Calculated properties

| compound | space group | system | functional | remark | result | lab value |
|---|---|---|---|---|---|---|
| RuPd₅ intermetallic | P6̄2m | - | PBEsol+DMFT | - | computed E_gap 0.0 eV | - |
| hafnium nickel silicide HfNi₂Si₂ | I4/mmm | - | MACE-MPA-0 (machine-learned potential) | without LO-TO splitting | highest optical phonon frequency at Γ 481 cm-1 | - |
| Mn₂FeNi intermetallic | Pmm2 | - | DFT-r2SCAN | - | lowest zone-centre optic mode frequency (negative when imaginary) 145.3 cm-1 | - |
| MgCdRh2N2 | P4/mmm | - | SG4 | - | average DOS within approximately ±0.2 eV of the Fermi level 0.484 states/eV per atom | - |
| GaAlB3N5 | R3m | at 5 GPa | DD-r²SCANH+SOC | - | computed E_gap 4.4 eV | - |
| vanadium platinum nitride V₃PtN | Pm3̄m | - | DFT-HSE06 | - | lowest zone-centre optic mode frequency (negative when imaginary) 149.0 cm-1 | - |
| Hg4 S1 Te3 | Cm | - | DFT-PBEsol | doubtful: two programs disagree under PBEsol | volume 32 Å^3/atom | - |
| terbium thallium selenide TbTlSe₂ | R3̄m | - | DFT-r2SCAN | - | magnetization M 1.5 μB per atom | - |
| silver gallium selenide AgGaSe₂ | P4₂/m | - | PET-OMAD-S (machine-learned potential) | - | lowest zone-centre optic mode frequency (negative when imaginary) 39.80 cm-1 | - |
| NbCo₂Cu intermetallic | Fm3̄m | (001) plane strained biaxially by +1.5%, remaining dimensions unchanged | DFT-HSE06 | without LO-TO splitting | highest optical phonon frequency at Γ 241 cm-1 | - |
| ruthenium platinum oxide RuPtO₄ | Cmmm | ε_biax = +1.2% in the (001) plane | r²SCAN+SOC | - | average DOS within approximately ±0.2 eV of the Fermi level 0.541 states/eV per atom; elastic strain energy 3.897 meV atom⁻¹; mean in-plane stress σ∥ (positive = tensile) 4.802 GPa | - |
| Al1 Ga1 S1 Se1 | P3m1 | (0001) plane strained biaxially by -3%, remaining dimensions unchanged | DD-r²SCANH | - | computed E_gap 2.3 eV | - |
| MgSc₃Pt₂ intermetallic | P4/mmm | - | DFT-PBEsol | - | volume 19 Å^3/atom | - |
| Cd5 Mg1 S2 Te4 | P3m1 | 3 GPa | DFT-PBEsol | - | volume 29 Å^3/atom | - |
| Au1 Cl2 H1 Rb4 | P2/m | - | DFT-HSE06 | - | formation energy per atom -1.1 eV/atom | - |
| Ta₃Tl intermetallic | P4/mmm | 1.5 GPa | DFT-r2SCAN | - | lattice constant a 3.441 Å; c-axis length 6.342 Å; volumetric mass density 16.52 g/cc; nearest-neighbor distance averaged over all atoms 2.871 Å; minimum distance from Tl to its nearest neighbors 2.978 Å; maximum first-shell Tl–neighbour separation r_max 3.441 Å | - |
| 4H-ZnS | P63mc | +6.75% shear strain between [1-100] and [11-20] | DFT-r2SCAN | - | nearest-neighbor distance averaged over all atoms 2.323 Å; minimum distance from Zn to its nearest neighbors 2.323 Å; maximum first-shell Zn–neighbour separation r_max 2.349 Å | - |
| Ag2MgI4 | P-42m | - | DFT-PBEsol | - | formation energy per atom -0.7 eV/atom | - |
| SrNiAuGa | R3m | - | DFT-PBEsol | without LO-TO splitting | highest optical phonon frequency at Γ 216 cm-1 | - |
| C2 Ge1 Pb3 | Imm2 | - | PBEsol+D3 | - | average DOS within approximately ±0.2 eV of the Fermi level 0.173 states/eV per atom | - |
| HgZn4Te5 | R3m | at 1.5 GPa | DFT-r2SCAN | - | computed E_gap 1.0 eV | - |
| Ge1 P4 Si2 | Imma | - | HISS | - | computed E_gap 0.0 eV | - |
| Ruddlesden-Popper Ba2SnO4 | I4/mmm | +4.5% uniaxial strain along [100] | MS1 | - | elastic strain energy 13.64 meV atom⁻¹; uniaxial stress (tension positive) 5.905 GPa | - |
| strontium gold indium germanide SrAuIn₂Ge | I4mm | - | DFT-r2SCAN | - | volume 25 Å^3/atom | - |
| In3GaTe2Se2 | R3m | +0.75% shear strain between [1-100] and [11-20] | PET-MAD-S 1.6+D3(BJ) (machine-learned potential) | without LO-TO splitting | highest optical phonon frequency at Γ 248 cm-1 | - |
| rutile GeO₂ | - | shear strain of +3% between the [001] and [100] directions | MACE-MPA-0 (machine-learned potential) | without LO-TO splitting | highest optical phonon frequency at Γ 776 cm-1 | unstrained GeO2 (rutile-type, P42/mnm): highest zone-centre phonon 873 cm⁻¹ (300 K, micro-Raman spectroscopy) |
| SrCO3 | R3m | -1.5% uniaxial strain along [0001] | DFT-r2SCAN | without LO-TO splitting | highest optical phonon frequency at Γ 1436 cm-1 | unstrained SrCO3 (Pnma): highest zone-centre phonon 1546 cm⁻¹ (298 K, Raman spectroscopy) |
| quaternary Heusler MnCoNiSn | F4̄3m | ε_biax = +1% in the (001) plane | AM05 | - | magnetization M 1.2 μB per atom | unstrained MnCoNiSn (F-43m): saturation moment per atom 1.2 μB (5 K, magnetisation isotherm to 50 kOe) |
| neodymium copper germanide NdCu₂Ge₂ | I4/mmm | - | DFT-PBEsol | - | lowest zone-centre optic mode frequency (negative when imaginary) 53.47 cm-1 | - |
| TaCuGeSi | P4/nmm | on the lattice of HfCuGeSi | MS-B86bl | - | average DOS within approximately ±0.2 eV of the Fermi level 0.238 states/eV per atom | - |
| Ca3 S1 Se2 | Immm | - | DFT-r2SCAN | - | highest Γ-point phonon frequency of the simulation cell 264.9 cm-1 | - |
| Ag1 Al2 As1 Te2 | I4̄m2 | - | PET-MAD-S 1.6 (machine-learned potential) | - | formation energy per atom -0.5 eV/atom | - |